RbAu₅ in No. 191 / r²SCAN / mass density 13.48 g cm⁻³ / E_hull (compound itself excluded from the hull) -43 meV/atom / energy of cohesion 3.19 eV/atom / DOS(E_F) 0.22 per eV per atom
GdAu₄Si₂ in No. 65 / PBE / formation enthalpy -0.47 eV/atom
caesium manganese chloride in No. 166 / r2SCAN+rVV10 / cell volume per atom 27.0 Å³/atom [experiment: volume = 27.94 Å³/atom (diffraction)]
V₃B in No. 223 / r²SCAN / formation enthalpy -0.14 eV/atom
LiLaSbAs in No. 129 / PBE / E_hull (compound itself excluded from the hull) 1 meV/atom
Sr₃Fe₂TeO₉ in No. 164 / r2SCAN+U / largest local moment 3.83 μ_B / spontaneous magnetization 0.00 T / energy gain of the FM state over the most stable alternative spin configuration -263 meV per magnetic atom
Sr3Os2Tc2O12 in C2 / a learned potential, which relaxed it where DFT didn't / equilibrium volume predicted by a machine-learned interatomic potential 12.32 Å³/atom / formation energy of the structure optimised solely with a machine-learnt potential -1.937 eV/atom / energy above hull (E_hull) from relaxation with only a machine learning interatomic potential 43 meV/atom
Sc2SnTe in R-3m / PBE / net spin moment 0.00 Bohr magnetons per atom
HgWF6 in R-3, no spin / r2SCAN+rVV10 / mass density 5.77 g cm⁻³ / energy of cohesion 4.27 eV/atom
Mn2O3(OH) in Pc / r2SCAN+U / mass density 4.77 g cm⁻³ / E_hull (compound itself excluded from the hull) 24 meV/atom / DOS(E_F) 0.02 per eV per atom
Hg₂ZnWO₆ in No. 148 / HSE06 / calculated minimum direct band gap 2.78 eV
silicon(IV) oxide in No. 140 / r2SCAN+rVV10 / mass density 2.70 g cm⁻³ / E_hull (compound itself excluded from the hull) 445 meV/atom / energy of cohesion 6.12 eV/atom [experiment: SiO2 (hexagonal quartz-like): density = 2.65 g/cm³; SiO2 (quartz, P3121): cohesive energy = 1851 kJ/mol (0 K)]
Li₄Mo₅O₁₀ in No. 5 / r2SCAN+U / mass density 5.41 g cm⁻³ / E_hull (compound itself excluded from the hull) 50 meV/atom
Li2ZnO2 in Pna21 / r²SCAN / mass density 3.98 g cm⁻³ / E_hull (compound itself excluded from the hull) 53 meV/atom / energy of cohesion 3.87 eV/atom
ScPd₂Au in No. 59 / r²SCAN / cell volume per atom 16.5 Å³/atom
Bi₇Se₉Br₃ in No. 143 / r2SCAN+rVV10 / net spin moment 0.00 Bohr magnetons per atom
Zr₂NiAs in No. 11 / r²SCAN / cell volume per atom 18.6 Å³/atom
lead(II) disulfate in No. 15 / HSE06 / calculated minimum direct band gap 6.08 eV
ZrTaRu2 in Fm-3m / r²SCAN / formation enthalpy -0.53 eV/atom
CsRbCl2 in Pmma / DD-r2SCANH with spin-orbit coupling / calculated band-gap energy 8.55 eV
Chevrel-phase SnMo₆S₈ / PBEsol / clean-limit London penetration depth 146 nm / intrinsic coherence length ξ_0 14 nm / superconducting gap anisotropy on the Fermi surface 14 %
KBa2CuO3 in P4/mmm, no spin / r²SCAN / formation enthalpy -2.05 eV/atom
LaZnPO in P4/nmm / an optimally tuned hybrid (PBE-based) / optimally tuned α_SR 20.2 % / WF spread Ω for the orbital used to tune the hybrid 3.59 Å²
TaI4Br in I4 / r2SCAN+D4 / net spin moment 0.00 Bohr magnetons per atom